Calculated properties

- antifluorite dipotassium monoxide: PBE+D3 lattice constant a 6.363 Å; vs observed: a = 6.449 Å (antifluorite)
- Cr3Si-type triniobium aluminide: MS2 magnetic moment 0.00 μB per atom
- monoclinic NiP2 (C2/c): BLYP volume 16.1 Å³ per atom; vs observed: volume = 14.59 Å³/atom (diffraction)
- TlInP2Se6 (P-1): vdW-DF3-opt2 formation energy -0.25 eV per atom
- K3Ta2AsS11 (Cc, No. 9): BLYP (remark: it relaxed far from the starting structure) formation energy -0.89 eV per atom
- LaAgSb2 (P4/nmm, No. 129): DFT (PBEsol) lattice constant a 4.379 Å, lattice constant c 10.650 Å; vs observed: a = 4.394, c = 10.868 Å (tetragonal layered, single crystal, 240 K, single-crystal X-ray diffraction)
- Re2C (P63/mmc, No. 194): vdW-DF-cx formation energy -0.12 eV per atom
- rock-salt lithium chloride (Fm-3m, No. 225): optB86b-vdW lattice constant a 5.096 Å; vs observed: a = 5.13 Å (rock-salt (B1), 298 K)
- GaF3 (R-3c): HSE06 hybrid DFT lattice constant a 5.091 Å, lattice constant c 13.095 Å; vs observed: a = 5, c = 12.97 Å (VF3 type)
- L12 Pd3Sn (Pm-3m): PBE0 formation energy -0.67 eV per atom
- bismuth tellurium iodide (P3m1, No. 156): HSE06+D3 theoretical least direct gap 1.56 eV; vs observed: BiTeI (P-3m1): band gap = 0.38 eV
- sodium trihydrogen selenite (P21/c, No. 14): r²SCANh theoretical band gap 5.66 eV; vs observed: optical gap = 4.9 eV (single crystal, 298 K, approximate value, optical absorption edge)
- caesium antimony iodide (P-3m1, No. 164): HSE06 hybrid DFT lattice constant a 8.619 Å, lattice constant c 10.562 Å; vs observed: a = 8.46, c = 10.398 Å (X-ray diffraction)
- kyawthuite (bismuth antimonate): r²SCAN0 theoretical least direct gap 5.82 eV
- powellite (calcium molybdenum oxide), on the r2SCAN structure: RPA formation energy -2.63 eV per atom; vs observed: formation enthalpy = -1546 kJ/mol (298 K, Kubaschewski's thermochemical tables)
- MgBr2 (P-3m1): DFT (PBE) lattice constant a 3.883 Å, lattice constant c 7.268 Å; vs observed: a = 3.81, c = 6.26 Å (powder X-ray diffraction)
- Ba2V4Te3O18 (C2/c, No. 15): PBE+D3 volume 15.1 Å³ per atom; vs observed: volume = 15.09 Å³/atom (293 K, diffraction)
- AgBiP2Se6 (R-3, No. 148): r2SCAN meta-GGA volume 27.2 Å³ per atom; vs observed: volume = 25.30 Å³/atom (293 K, diffraction)
- α-anhydrous beryllium sulfate: HSE06 hybrid DFT formation energy -1.92 eV per atom; vs observed: formation enthalpy = -288.05 kcal/mol (α, 298 K)
- C40 niobium disilicide: r2SCAN meta-GGA volume 14.5 Å³ per atom; vs observed: volume = 14.60 Å³/atom (diffraction)
- rock-salt YSb (Fm-3m): rev-vdW-DF2 lattice constant a 6.155 Å; vs observed: a = 6.165 Å (NaCl type)
- Sr2CuO2Cl2 (I4/mmm): PBE+D3 lattice constant a 3.958 Å, lattice constant c 15.610 Å; vs observed: a = 3.972, c = 15.613 Å (K2NiF4-type body-centred tetragonal, 300 K, neutron diffraction)
- Na6Si3OS8 (P21/c, No. 14): BLYP theoretical band gap 3.13 eV; vs observed: Na6Si3OS8 (monoclinic): band gap = 3.57 eV
- CoB (Pnma): revPBE volume 7.8 Å³ per atom; vs observed: volume = 7.86 Å³/atom (diffraction)